| Compound | Space group | System | Functional | Remark | Result | measured |
|---|---|---|---|---|---|---|
| Hf4TiS10 | P-3m1, no. 164 | substitutional Nb on the Ti site, 1/4 substitution | r²SCAN+D3(BJ)-ATM | doubtful | energy of substitution 1.04 eV | - |
| CaSn2Te3 | P-3m1 | (11-20) surface, 11.1 Å film | DFT-HSE06 | - | electron affinity (EA) 3.65 eV | - |
| Ta2VMo3 | P4/mmm, no. 123 | (101) facet, 9.0 Å slab | HSEsol | - | D(E) averaged from about 0.2 eV below to about 0.2 eV above E_F 0.639 states/eV per atom | - |
| Pb2ZrNbO6 | R3m, no. 160 | substitutional Ga on the Pb site (site 1 of 2), 1/8 substitution | r²SCAN+SOC | doubtful: it includes the strain energy of another functional's geometry | energy of substitution -0.73 eV | - |
| cubic BaFeO3 | Pm-3m, no. 221 | substitutional Zr on the Ba site, 1/8 substitution | DFT-PBEsol | - | a 3.873 Å; ⟨d⟩ from the doped site to its 12 NNs 2.573 Å; relative change in volume per atom -1.360 % | - |
| CuGa5Te8 | C2 | Sb substituting for Te (site 1 of 4), 1 in 24 | DFT-HSE06 | doubtful: it includes the strain energy of another functional's geometry | energy of substitution 1.12 eV | - |
| CaCu2Sb2O4Se2 | I4/mmm | neutral Cu-on-Sb antisite, 44-atom cell, from the pure elements | HSE06+D3(BJ) | doubtful: it includes the strain energy of another functional's geometry | E_form 3.71 eV | - |
| Zr4ZnIn | C2/m, no. 12 | (110) facet, 3.6 Å slab | DFT-HSE06 | - | theoretical band gap E_g 0.00 eV | - |
| SrMnSb2 | P4/nmm | (101) surface, 4.1 Å film | HSEsol | not the ground state | theoretical band gap E_g 0.00 eV | - |
| CoMnS3 | P21/m | - | DFT-HSE06 | doubtful: it includes the strain energy of another functional's geometry | ΔE_f -0.47 eV atom⁻¹ | - |
| Cu4Sn | P4/nbm | - | SCAN | - | D(E) averaged from about 0.4 eV below to about 0.4 eV above E_F 0.280 states/eV per atom | - |
| LaPtPdIn | P6_3mc, no. 186 | - | DFT-PBEsol | without LO-TO splitting | highest phonon wavenumber at q = 0 (without LO–TO splitting) 167 cm^-1 | - |
| MgZr3 | Pmmn, no. 59 | (001) facet, 11.0 Å slab | DFT (LDA) | - | vacuum work function 3.84 eV | - |
| Ag2HgGeTe4 | I-42m, no. 121 | (100) facet, 6.3 Å slab | DFT-r2SCAN | - | average nearest-neighbor distance 2.611 Å; slab thickness d between the centres of the outermost atoms 6.470 Å; min. internuclear distance 2.519 Å | - |
| TiO2-II | Pbcn, no. 60 | substitutional Ba on the Ti site, 1/16 substitution | DD-r²SCANH | - | theoretical largest gap near E_F 3.715 eV; theoretical energy of the lowest unoccupied state relative to the highest occupied state 3.715 eV | TiO2 (Pbcn): band gap = 3.18 eV (powder, nanostructure, valence-loss EELS and UV-VIS diffuse reflectance) |
| VRh3 | Pm-3m | (111) surface, 4.3 Å film | DFT-r2SCAN | - | specific surface energy 2.36 J m-2 | - |
| Sc5RhGa4 | P4/mmm, no. 123 | - | PET-OMat-S (machine-learned potential) | - | volume 18.6 A^3/atom | - |
| Zn2VO4 | C2/m | (100) surface, 5.1 Å film | DFT-PBEsol | - | average nearest-neighbor distance 1.883 Å; slab thickness d between the centres of the outermost atoms 2.991 Å; min. internuclear distance 1.881 Å | - |
| ScIr2In | Fm-3m, no. 225 | - | DFT-HSE06 | doubtful: the average over energy may be far from the value at the Fermi level itself, and can even change the other way | D(E) averaged from about 0.4 eV below to about 0.4 eV above E_F 0.172 states/eV per atom | - |
| Pt2Si3 | P6_3/mmc, no. 194 | (10-10) facet, 13.5 Å slab | DFT-r2SCAN | - | D(E) averaged from about 0.2 eV below to about 0.2 eV above E_F 0.387 states/eV per atom | - |
| Zr3NbTe8 | R-3m, no. 166 | sheet, 1L | DFT-r2SCAN | doubtful: it includes the strain energy of another functional's geometry | ΔE_f -0.88 eV atom⁻¹ | - |
| Cr2Ir9Ni | P4/mmm, no. 123 | neutral Cr-on-Ir antisite defect (site 3 of 4), 48-atom supercell, referenced to the pure elements | PET-OMat-S (machine-learned potential) | - | E_form 0.07 eV | - |
| Ba2Zn3Ga4Sn | P-4m2, no. 115 | neutral Ba self-interstitial, 30-atom supercell | optB88-vdW | - | D(E) averaged from about 0.4 eV below to about 0.4 eV above E_F 0.305 states/eV per atom | - |
| L12 TiPd3 | Pm-3m, no. 221 | substitutional Na on the Ti site, doped with 25% sodium | DFT-PBEsol | doubtful: the average over energy may be far from the value at the Fermi level itself, and can even change the other way | D(E) averaged from about 0.4 eV below to about 0.4 eV above E_F 0.662 states/eV per atom | - |